Calculated properties

cubic Cr2AgTe4 (space group Fd-3m, cubic), +1% (001) biaxial strain by SCAN => net spin moment 0.8 Bohr magnetons per atom
rhombohedral ordered Sc0.5In0.5N (space group R-3m, rhombohedral), -4.5% axial strain along [0001] at fixed cross-section by optB88-vdW => total energy per atom referenced to zero strain 27.25 meV/atom, stress along the uniaxial loading direction (positive for tension) -16.07 GPa
trigonal VGe2Sb (space group P3m1, trigonal) by rSCAN (remark: doubtful: it includes the strain energy of another functional's geometry) => enthalpy of formation 0.3 eV atom⁻¹
orthorhombic RbBaVO3 (space group Cmce, orthorhombic) by PBE+U => net spin moment 0.0 Bohr magnetons per atom
hexagonal ordered Si0.5Ge0.5 (space group P63mc, hexagonal) by GGA-PBE => average volume per atom 22 Å^3/atom
rhombohedral MnTi2SnO6 (space group R3, rhombohedral), -1% (0001) biaxial strain by LDA => net spin moment 0.5 Bohr magnetons per atom
cubic AgZn (space group Pm-3m, cubic), in the unit cell of AgCd by PET-OMat-S (machine-learned potential) => Voigt–Reuss–Hill shear modulus 7.22 GPa, Young's modulus (Voigt–Reuss–Hill average) 19.83 GPa, elastic constant C11 26.91 GPa, elastic constant C12 25.52 GPa, elastic constant C44 20.83 GPa, Poisson's ratio (Hill) 0.373; vs expt.: unstrained AgZn (Pm-3m): C11 101.9 GPa (ultrasonic pulse-echo data of Matsuo 1980), C44 54.8 GPa (ultrasonic pulse-echo data of Matsuo 1980)
monoclinic TiGeSiO6 (space group P2, monoclinic), -2% (001) biaxial strain by AM05 => calculated bandgap energy 4.2 eV
monoclinic ordered LiTa0.5Nb0.5O3 (space group C2/m, monoclinic), uniaxially strained by +1.2% along [100] by HSE06@PBE => calculated direct band gap 5.806 eV
Ni3Sn4 (space group C2/m), -1% uniaxial strain along [001] by GGA-PBEsol => longest Ni bond length in the first coordination shell 2.733 Å, mean transverse strain ε_trans 0.335 %
rhombohedral TaSiC2 (space group R3m, rhombohedral) by PET-MAD-S 1.6 (machine-learned potential) => elastic constant C44 77.54 GPa, Poisson's ratio (Hill) 0.282, polycrystalline longitudinal sound velocity 6.618 km s⁻¹, isotropic aggregate VS 3.647 km s⁻¹, ΘD (elastic) 525.5 K
cubic Fe (space group Fm-3m, cubic), +0.8% (001) biaxial strain by PET-OMAD-S (machine-learned potential) => total energy per atom referenced to zero strain 1.878 meV/atom, average in-plane stress (tensile positive) 3.828 GPa
Os2Se3Te (space group P3m1) by PET-OMAD-S (machine-learned potential) (remark: doubtful: it includes the strain energy of another functional's geometry) => enthalpy of formation 0.2 eV atom⁻¹
h-BN (space group P63/mmc, hexagonal), uniaxially strained by -2% along [11-20] by rev-vdW-DF2 => length of lattice vector a 2.506 Å, lattice parameter c 6.540 Å, density ρ 2.346 g/cm3, average nearest-neighbor distance 1.433 Å, minimum first-shell coordination distance d_min of B 1.433 Å, longest B bond length in the first coordination shell 1.448 Å; vs expt.: unstrained BN (hexagonal (h-BN), P63/mmc): a = 2.504, c = 6.661 Å; unstrained BN (hexagonal, P63/mmc): density 2.27 g/cm³ (ceramic, sintered)
trigonal ordered Ga0.5Al0.5P (space group P3m1, trigonal), in the unit cell of GaAlAs2 by GGA-PBEsol => Voigt–Reuss–Hill shear modulus 44.17 GPa, Young's modulus (Voigt–Reuss–Hill average) 102.1 GPa, elastic constant C11 113.4 GPa, elastic constant C12 22.43 GPa, elastic constant C13 11.75 GPa
hexagonal ordered GaSe0.5S0.5 (space group P63mc, hexagonal), +1.5% (0001) biaxial strain by MACE-MPA-0+D3(BJ) (machine-learned potential) => total energy per atom referenced to zero strain 4.040 meV/atom, average in-plane stress (tensile positive) 1.737 GPa
Tl2CrMnCl6 (space group P4/mmm) by SCAN => net spin moment 0.9 Bohr magnetons per atom
MgGeZn2O4 (space group Pm) by GGA-PBEsol (remark: doubtful) => CBM effective mass 0.51 m_e
ZrTa2Si2Ge (space group Cmmm), at 15 GPa by rev-vdW-DF2 => near-Fermi-level density of states (DOS, window half-width ≈ 0.2 eV) 0.436 states/eV per atom
2H-AlN, uniaxially strained by +1% along [11-20] by GGA-PBEsol => CBM effective mass 0.30 m_e
hexagonal ScAl2B3N6 (space group P-6m2, hexagonal), in the unit cell of GaAl2B3N6 by r2SCAN+D3(BJ) => near-Fermi-level density of states (DOS, window half-width ≈ 0.4 eV) 0.126 states/eV per atom
Cd5Hg3Te8 (space group Pm), -1.5% biaxial strain in the (010) plane by LDA => longest Hg bond length in the first coordination shell 2.787 Å, strain perpendicular to the (010) plane 1.681 %
rhombohedral In2NSb (space group R3m, rhombohedral) by LDA => near-Fermi-level density of states (DOS, window half-width ≈ 0.2 eV) 0.326 states/eV per atom
chalcopyrite CuAlS2 (space group I-42d, tetragonal) by PBE+D3(BJ) => calculated direct band gap 1.887 eV; vs expt.: band gap 3.5 eV (chalcopyrite, direct)
TiTaW2Co12 (space group Amm2) by PET-OMat-S (machine-learned potential) => min. optical phonon freq. at Γ (imag. as negative) 105.5 cm⁻¹
tetragonal ordered Hf0.25Zr0.75O2 (space group P-4m2, tetragonal) by HSE06@PBE => calculated bandgap energy 6.1 eV
TaNbN2 (space group P3m1), at 10 GPa by BLYP => near-Fermi-level density of states (DOS, window half-width ≈ 0.4 eV) 0.326 states/eV per atom
hexagonal GaB5N3P3 (space group P-6m2, hexagonal) by LDA => harmonic mean of the directional hole effective masses 0.183 m_e
orthorhombic TiGeSi2O8 (space group Immm, orthorhombic), +1% (100) biaxial strain by r²SCAN => harmonic mean of the directional hole effective masses 1.546 m_e, total energy per atom referenced to zero strain 2.209 meV/atom, average in-plane stress (tensile positive) 4.466 GPa
alpha-PbO2-type SnO2 (space group Pbcn) by LDA => calculated direct band gap 1.013 eV; vs expt.: SnO2 (Pbcn): band gap 3.74 eV (film, optical transmission)
orthorhombic Ti3Nb2WN6 (space group Cmmm, orthorhombic) by GGA-PBE (remark: doubtful: it includes the strain energy of another functional's geometry) => enthalpy of formation -1.1 eV atom⁻¹
rhombohedral AlBN2 (space group R3m, rhombohedral), P = 10 GPa by rev-vdW-DF2 => calculated bandgap energy 3.2 eV